Computed values

* cubic TiTaCo6 (Fm-3m): PET-OMat-S (machine-learned potential) v_L (polycrystal) 5.831 km s⁻¹, transverse wave speed c_T in a polycrystalline solid 3.196 km s⁻¹, Debye temperature Θ_D from the average sound velocity 466.6 K
* cubic LiLuNiSn (F-43m): PET-OMat-S (machine-learned potential) v_L (polycrystal) 4.322 km s⁻¹, transverse wave speed c_T in a polycrystalline solid 2.589 km s⁻¹, Debye temperature Θ_D from the average sound velocity 332.8 K
* Y4RuNi3 (I4/mmm), I4/mmm order with 50% unlike pairs: PBEsol v_L (polycrystal) 4.665 km s⁻¹, transverse wave speed c_T in a polycrystalline solid 2.359 km s⁻¹, Debye temperature Θ_D from the average sound velocity 297.0 K
* orthorhombic Sn3GeSi2 (C222_1): GFN1-xTB (tight binding) v_L (polycrystal) 4.199 km s⁻¹, transverse wave speed c_T in a polycrystalline solid 2.057 km s⁻¹, Debye temperature Θ_D from the average sound velocity 227.1 K
* tetragonal Cu2RhCo4Ni (P4/mmm): PBEsol v_L (polycrystal) 5.865 km s⁻¹, transverse wave speed c_T in a polycrystalline solid 3.017 km s⁻¹, Debye temperature Θ_D from the average sound velocity 450.3 K
* FePdS2 (P-6m2): PBEsol v_L (polycrystal) 4.999 km s⁻¹, transverse wave speed c_T in a polycrystalline solid 2.409 km s⁻¹, Debye temperature Θ_D from the average sound velocity 329.4 K
* cubic magnesium cobaltite (Fd-3m): PBEsol v_L (polycrystal) 7.667 km s⁻¹, transverse wave speed c_T in a polycrystalline solid 3.677 km s⁻¹, Debye temperature Θ_D from the average sound velocity 583.6 K
* B2 TiCo (Pm-3m): LDA (remark: doubtful) v_L (polycrystal) 6.063 km s⁻¹, transverse wave speed c_T in a polycrystalline solid 2.328 km s⁻¹, Debye temperature Θ_D from the average sound velocity 341.1 K [lab value: Debye temperature = 400 K (from elastic constants, quoted from Siethoff)]
* cubic Ti7GaN2 (Fm-3m): MACE-MPA-0 (machine-learned potential) v_L (polycrystal) 7.028 km s⁻¹, transverse wave speed c_T in a polycrystalline solid 3.923 km s⁻¹, Debye temperature Θ_D from the average sound velocity 537.3 K
* cubic TiFeNiZn (F-43m), on the lattice of TiFeNiAl: PET-OMat-S (machine-learned potential) v_L (polycrystal) 5.818 km s⁻¹, transverse wave speed c_T in a polycrystalline solid 3.126 km s⁻¹, Debye temperature Θ_D from the average sound velocity 447.5 K
* SrAg4Sn (F-43m): PET-OMAD-S (machine-learned potential) v_L (polycrystal) 3.547 km s⁻¹, transverse wave speed c_T in a polycrystalline solid 1.766 km s⁻¹, Debye temperature Θ_D from the average sound velocity 214.9 K
* cubic RbBaRhF6 (F-43m): PET-MAD-S 1.6 (machine-learned potential) v_L (polycrystal) 3.767 km s⁻¹, transverse wave speed c_T in a polycrystalline solid 2.062 km s⁻¹, Debye temperature Θ_D from the average sound velocity 274.0 K
* monoclinic PtCoAl (C2/m): PBEsol v_L (polycrystal) 5.151 km s⁻¹, transverse wave speed c_T in a polycrystalline solid 2.655 km s⁻¹, Debye temperature Θ_D from the average sound velocity 377.4 K
* Ti4Co3IrSb4 (P-43m): PET-OMat-S (machine-learned potential) v_L (polycrystal) 5.263 km s⁻¹, transverse wave speed c_T in a polycrystalline solid 2.925 km s⁻¹, Debye temperature Θ_D from the average sound velocity 371.7 K
* cubic V6PtAl (Pm-3): MACE-MPA-0 (machine-learned potential) v_L (polycrystal) 5.646 km s⁻¹, transverse wave speed c_T in a polycrystalline solid 2.939 km s⁻¹, Debye temperature Θ_D from the average sound velocity 407.4 K
* EuAg4Sn (F-43m): PET-OMat-S (machine-learned potential) v_L (polycrystal) 3.220 km s⁻¹, transverse wave speed c_T in a polycrystalline solid 1.594 km s⁻¹, Debye temperature Θ_D from the average sound velocity 190.8 K